Task: estimate the HSE06@PBE result for a sheet of TlI (thallium iodide).
Answer: computed band gap 3.31 eV

As measured, Mo0.5W0.5Se2 (monolayer, P63/mmc) has an optical gap of 1.65 eV (monolayer, 12 K, photoluminescence).
Q: What does DFT (LDA) give for WMoSe4 (space group P-6m2) (+2% biaxial strain in the (0001) plane, other dimensions held)?
A: The computed band gap is 0.75 eV.

Task: estimate the rev-vdW-DF2 result for CdGe2SiTe5 (space group P3m1) (-1.6% biaxial strain in the (0001) plane).
Answer: computed band gap 0.00 eV

Q: What does PW91 give for a sheet of TlBr (thallium bromide)?
A: The computed band gap is 2.96 eV.

Q: What does DFT-PBEsol give for Zr3TiC4 (space group Pm-3m) (on the lattice of HfZr3C4)?
A: The computed band gap is 0.00 eV.

Experimentally, unstrained MgTe (phase not stated) has a band gap of 3.49 eV.
Q: What does LDA (VWN) give for MgTe (space group Fm-3m) (-1% uniaxial strain along [111])?
A: The computed band gap is 0.30 eV.

Task: estimate the GLLB-SC result for Cd2SeTe (space group C222) (C222 order).
Answer: computed band gap 1.23 eV

Experimentally, unstrained ZnS (2H, P63mc) has a band gap of 3.91 eV (2 K, gap at Gamma).
Task: estimate the GW (G0W0@PBEsol) result for 2H-zinc sulfide (under uniaxial strain of +2.25% in the [0001] direction, other dimensions fixed).
Answer: computed band gap 3.20 eV

Q: What does PBE0@PBE give for CsAuSe (space group #63) ((001) biaxial strain, ε = +1.5%)?
A: The computed band gap is 3.23 eV.

Q: What does HSE06@PBE give for HfZr3S8 (space group #6)?
A: The computed band gap is 1.98 eV.

Task: estimate the DFT (LDA) result for Ga3AlB2N6 (space group #8).
Answer: computed band gap 2.13 eV

Task: estimate the DFT-r2SCAN result for CsReS4 (space group #141).
Answer: computed band gap 1.33 eV

Q: What does DFT-PBEsol give for Al2AsSb (space group #156)?
A: The computed band gap is 0.28 eV.

Task: estimate the HSE06@PBE result for Pb2BiNbO6 (space group #38) (uniaxial strain ∥ [001]: +2%).
Answer: computed band gap 2.87 eV

In the lab, SrS (Fm-3m) shows a band gap of 4.1 eV.
Task: estimate the PBE0@PBE result for rock-salt SrS (space group Fm-3m).
Answer: computed band gap 4.25 eV

Task: estimate the rev-vdW-DF2 result for Ge5S3Se7 (space group #156) (cell parameters taken from Sn5S3Se7).
Answer: computed band gap 0.00 eV

Q: What does HSE06@PBE give for SnGeSi2O8 (space group Cmm2)?
A: The computed band gap is 4.35 eV.

Task: estimate the DFT-PBEsol result for Cs6ZnSnS6 (space group #8) ((100) biaxial strain, ε = +2.4%).
Answer: computed band gap 1.96 eV

Q: What does DFT-PBEsol give for a sheet of HgZnI4 (remark: doubtful)?
A: The computed band gap is 1.01 eV.

Q: What does vdW-DF-cx give for Ba2LaNbO6 (space group #12) (uniaxial strain ∥ [001]: -1.5%)?
A: The computed band gap is 3.07 eV.

Q: What does revPBE give for AgCu3Ni2Sn2 (space group #160)?
A: The computed band gap is 0.00 eV.

Q: What does rev-vdW-DF2 give for TiTaTe4 (space group #164)?
A: The computed band gap is 0.00 eV.

Task: estimate the optB88-vdW result for GeSi3C3Sn (space group #5) ((001) biaxial strain, ε_∥ = +4.5%, ε_⊥ = 0).
Answer: computed band gap 0.57 eV

Q: What does DFT-PBE give for Pb2HfSnO6 (space group #123)?
A: The computed band gap is 2.00 eV.

Task: estimate the HSE06@PBE result for Tl9Sb2AsS9 (space group #156) ((11-20) biaxial strain, ε_∥ = +3%, ε_⊥ = 0).
Answer: computed band gap 2.23 eV

Q: What does revPBE give for HfSiC2 (space group #156) (cell parameters taken from TiSiC2)?
A: The computed band gap is 0.82 eV.

Task: estimate the DFT-PBE result for GeSi8C3 (space group #8) (under uniaxial strain of +2% in the [001] direction, other dimensions fixed).
Answer: computed band gap 0.00 eV

Q: What does HSE06@PBE give for SnGe2SiO8 (space group #35) ((001) biaxial strain, ε_∥ = +2%, ε_⊥ = 0)?
A: The computed band gap is 2.82 eV.

Q: What does DFT (LDA) give for GaAl4As5 (space group #44)?
A: The computed band gap is 1.30 eV.

Experimentally, Ba0.5Sr0.5TiO3 (alloy, Pm-3m) has an optical gap of 3.05 eV (film, spin-coated at 5500 rpm on Si, annealed at 850 C, Tauc plot from reflectance).
Q: What does DFT-HSE06 give for BaSrTi2O6 (BST50) (space group #225) (remark: doubtful: the cells may differ in a second way, such as a distortion that only some of them made, so their differences needn't come from the stated change)?
A: The computed band gap is 3.25 eV.

Q: What does DFT-HSE06 give for SnGeSSe3 (space group #156) (uniaxial strain ∥ [1-100]: +2%)?
A: The computed band gap is 0.57 eV.

Task: estimate the GW (G0W0@PBE) result for Ti3SiO8 (space group #12).
Answer: computed band gap 2.89 eV